Calculations on FeCo$_{2}$Al$_{4}$ (I4/mmm, No. 139) with MACE-MPA-0 (machine-learned potential) yield an elastic constant C44 of 101.2 GPa, a Poisson's ratio (Hill average) of 0.245, a longitudinal speed of sound in a polycrystal of 7.282 km/s, a transverse speed of sound in a polycrystal of 4.233 km/s and an elastic Debye temperature of 594.5 K. With PBEsol, we obtain for Ca2PdSe (R-3m) a lowest optical phonon at the zone centre (negative if imaginary) of 92.41 cm⁻¹, a mean lattice thermal conductivity at 300 K of 1.709 W/(m K), a lattice thermal conductivity across the c axis at 300 K of 1.560 W/(m K), a lattice thermal conductivity along the c axis at 300 K of 2.007 W/(m K) and a mean lattice thermal conductivity at 300 K with a single isotope of each element of 1.728 W/(m K). Calculations on TaCoIr$_{2}$ (I$\bar{4}$m2, No. 119) with r2SCAN yield a density of 18.54 g/cm³, a mean distance to the nearest neighbour of 2.688 Å, a lattice constant a of 3.802 Å, a lattice constant c of 7.740 Å and a mean distance from the Co site to its 12 nearest neighbours of 2.704 Å. Calculations on WMo$_{5}$ (C2/m, No. 12) with HISS yield a calculated band gap of 0.00 eV. With PBEsol, we obtain for Ca$_{2}$N$_{2}$S (C2/c, No. 15) (uniaxial [010] strain of +1.6%, laterally clamped) a density of states within about 0.2 eV of the Fermi level of 0.509 states/eV per atom, an energy relative to the unstrained cell of 1.133 meV/atom and a uniaxial stress, positive in tension of 1.305 GPa. With HSE06, we obtain for NiPtSb2 (P-3m1) a lowest optical phonon at the zone centre (negative if imaginary) of 86.42 cm⁻¹. With PBEsol, we obtain for TlCu4S3 (P4/mmm) (remark: without LO-TO splitting) a highest zone-center phonon frequency of 293 cm⁻¹. Calculations on HfAg2In (F-43m) with r2SCAN yield a density of states within about 0.2 eV of the Fermi level of 0.468 states/eV per atom, a mean Fermi velocity of 5.158 10⁵ m/s, a Drude plasma energy (mean over directions) of 4.682 eV and a resistivity times mean free path, ρλ (mean over directions) of 13.79 10⁻¹⁶ Ω m². Calculations on TaNb$_{2}$Co$_{2}$Mo (Cmmm, No. 65) with LDA yield a volume of 14.2 Å³ per atom. Calculations on Ba2MgS2Br2 (I4/mmm) with LDA yield a mean electron effective mass of 0.71 electron masses. With r2SCAN, we obtain for Hf2TaCN (R3m) a resistivity times mean free path, ρλ (along c) of 19.11 10⁻¹⁶ Ω m². With LDA, we obtain for SrPdF$_{6}$ (R$\bar{3}$m, No. 166) a calculated band gap of 1.84 eV. With AM05, we obtain for Ti$_{2}$GaB$_{3}$ (Imm2, No. 44) a density of states within about 0.4 eV of the Fermi level of 0.184 states/eV per atom. With PBEsol, we obtain for AgTeF$_{6}$ (Fm$\bar{3}$m, No. 225) (ε$_{biax}$ = +1.6% in the (111) plane) a lowest optical phonon at the zone centre (negative if imaginary) of 38.36 cm⁻¹. With HSE06, we obtain for In2AlP3 (Cm) a calculated band gap of 0.00 eV. Calculations on Co$_{2}$PtPd (P4/mmm, No. 123) with SevenNet-0 (machine-learned potential) (remark: without LO-TO splitting) yield a highest zone-center phonon frequency of 179 cm⁻¹. With B3LYP, we obtain for BaSi$_{6}$N$_{8}$O (Imm2, No. 44) a calculated band gap of 6.06 eV. With TASK, we obtain for LaScCu2O2Te2 (P4mm) a calculated band gap of 0.95 eV. Calculations on TiS3 (P21/m) with HSE06+D3(BJ) yield a formation energy of -1.28 eV per atom. Calculations on Li2MgBrCl3 (Amm2) with PET-OMat-S (machine-learned potential) yield a shear modulus (Hill average) of 12.69 GPa, a Young's modulus (Hill average) of 32.03 GPa, a highest zone-centre vibration of the computed cell of 350.8 cm⁻¹, an energy of mixing from Li2MgBr4 and Li2MgCl4 in the Cmmm structure of 5.249 meV/atom, a Poisson's ratio (Hill average) of 0.262 and a longitudinal speed of sound in a polycrystal of 3.939 km/s. Calculations on ordered Ba$_{0.5}$Sr$_{0.5}$WO$_{4}$ (I$\bar{4}$, No. 82) with LDA yield a formation energy of -3.06 eV per atom. With PBEsol, we obtain for Li$_{7}$TaO$_{6}$ (R3, No. 146) (ε$_{biax}$ = -2.25% in the (11$\bar{2}$0) plane) a lowest optical phonon at the zone centre (negative if imaginary) of 175.3 cm⁻¹, a mean electronic relative permittivity of 3.490 and a long-wavelength refractive index (mean over directions) of 1.868. Calculations on MgSO4 (Pmn21) with PBEsol (remark: without LO-TO splitting) yield a highest zone-center phonon frequency of 1185 cm⁻¹. Measurements on MgSO4 (Pnma) find a highest zone-centre phonon of 1256 cm⁻¹ (powder, Raman spectroscopy). With PBEsol+D3(BJ), we obtain for LaCuO2 (P63/mmc) a lowest optical phonon at the zone centre (negative if imaginary) of 26.49 cm⁻¹.